Simulation summary

* TaNbPd (P4/nmm): DFT (PBEsol) atomic volume 16.5 Å^3/atom
* hcp Ar, at 2 GPa: DFT-LDA atomic volume 25.3 Å^3/atom
* Ti5Fe4Au (P4/mmm): r2SCAN+rVV10 atomic volume 13.4 Å^3/atom
* Al4Co3Ag (P4/mmm, #123): PET-OMat-S (machine-learned potential) atomic volume 12.8 Å^3/atom
* ordered SiS1.5Se0.5 (P-1, #2), P-1 order with 0% unlike pairs: HSE06+D3 atomic volume 27.1 Å^3/atom
* Ti3Sn (Pm-3m): DFT (PBEsol) atomic volume 17.4 Å^3/atom
* HfZr2Ag (P4/mmm), +1% biaxial strain in the (110) plane: PET-MAD-S 1.6 (machine-learned potential) atomic volume 21.8 Å^3/atom
* In4Al3Sb7 (R3m), R3m order with 14% unlike pairs: hybrid DFT (HSE06) atomic volume 32.5 Å^3/atom
* CoMoSe4 (P2/c): DFT (r2SCAN) atomic volume 18.6 Å^3/atom
* X2-Y2SiO5 (C2/c): SevenNet-l3i5 (machine-learned potential) atomic volume 13.9 Å^3/atom; vs experimental value: volume 13.83 Å³/atom (diffraction)
* In2TeS4 (C2/m, #12): HSE06+D3 atomic volume 27.4 Å^3/atom
* ordered Cd0.2Zn0.8Se (I-4m2, #119): PET-MAD-S 1.6 (machine-learned potential) atomic volume 23.9 Å^3/atom
* WAs (Cmcm), -3% biaxial strain in the (001) plane: DFT (PBEsol) atomic volume 15.3 Å^3/atom
* zinc-blende Si0.5Sn0.5, +0.75% biaxial strain in the (111) plane: SCAN0 atomic volume 26.9 Å^3/atom
* Y8ON (C2, #5), +3% biaxial strain in the (010) plane: DFT (PBEsol) atomic volume 28.3 Å^3/atom
* Ga2Mn2Y2B (C2/m, #12), +1% biaxial strain in the (100) plane: HISS (remark: doubtful: it relaxed to a cell whose proportions differ from the given one's by over 8%) atomic volume 17.1 Å^3/atom
* ordered Cd0.75Hg0.25Te (R3m, #160): SevenNet-l3i5 (machine-learned potential) atomic volume 36.5 Å^3/atom
* thortveitite-type V2Mn2O7, -1.6% biaxial strain in the (001) plane: GAM atomic volume 13.3 Å^3/atom; vs experimental value: unstrained V2Mn2O7 (C2/m): volume 12.85 Å³/atom (diffraction)
* Hg2Cd2Se3S (Pm, #6): DFT (PBEsol) atomic volume 27.7 Å^3/atom
* NbCoPb (P-62m): SevenNet-0 (machine-learned potential) atomic volume 17.2 Å^3/atom
* NiRu3 (P4/mmm, #123): PET-OMat-S (machine-learned potential) atomic volume 13.1 Å^3/atom
* NbTaTi2C3 (Cm, #8): PET-OMat-S (machine-learned potential) atomic volume 12.1 Å^3/atom
* Al2W3Mo2Ta (C2, #5), -0.5% biaxial strain in the (001) plane: EAM (force field) atomic volume 16.7 Å^3/atom
* Zr6SiSb2 (P-62m): BEEF-vdW atomic volume 21.8 Å^3/atom